Simulation summary

| Formula | Space group | System | Functional | Result | experimental value |
|---|---|---|---|---|---|
| In2SeS | - | ultrathin sheet | LDA | lowest optical phonon at the zone centre (negative if imaginary) 40.11 cm⁻¹ | - |
| Ti3InN4 | Pm-3m, #221 | - | PET-MAD-S 1.6 (machine-learned potential) | lowest optical phonon at the zone centre (negative if imaginary) 143.4 cm⁻¹ | - |
| MgSiN2 | P3m1, #156 | in the unit cell of MgGeN2 | PBE | lowest optical phonon at the zone centre (negative if imaginary) 222.3 cm⁻¹ | - |
| β-Si3N4 | P63/m, #176 | (11-20)-plane biaxial strain: -0.8% | PBEsol | lowest optical phonon at the zone centre (negative if imaginary) 172.5 cm⁻¹; mean electronic relative permittivity 4.304 | unstrained Si3N4 (P63/m): electronic permittivity 4 |